Simulation summary

Formula  Space group  System  Functional  Remark  Calculated direct gap E_g,dir [eV]  measured
rhombohedral lithium niobate  R3c, No. 161  (0001) in-plane biaxial strain of -1%  HSE  -  5.120  unstrained LiNbO3 (R3c): smallest direct gap 3.8 eV (single crystal, optical absorption)
copper indium gallium selenide Cu2InGaSe4  I-4, No. 82  -  evGW0@r2SCAN  -  2.451  -
RbCa2TaO5  Immm  -  GW (G₀W₀@HSE06)  -  5.777  -
FrRbK2OI2  I4mm, No. 107  -  DD-RSH-CAM  -  4.117  -
MgCu2GeTe4  I-42m, No. 121  (001) in-plane biaxial strain of +3%  B1WC  -  0.785  -
SiGe  P-6m2  -  HSE  -  1.165  -
YScIn2N4  P4/mmm  -  HSE  -  1.187  -
Na2TaBiO6  R3  +1.6% biaxial strain in the (10-10) plane, other dimensions held  DD-r2SCANH  -  3.158  -
Ga2TeSe  P-6m2, No. 187  -  optPBE-vdW  doubtful: the gap is so narrow that the bands may be crossed or inverted  0.045  GaTe0.5Se0.5 (alloy, monoclinic, C2/m): band gap 1.8 eV (nanostructure, photoluminescence)
hexagonal zinc sulphide  -  [0001], [11-20] shear strain component = +4.5%  mTASK  -  4.142  unstrained ZnS (2H, P63mc): band gap 3.91 eV (2 K, gap at Gamma)
strontium indium phosphide SrIn2P2  P6_3/mmc, No. 194  -  evGW@r2SCAN  -  1.074  -
half-Heusler LiZnAs  F-43m  -  M11  -  5.854  band gap 1.51 eV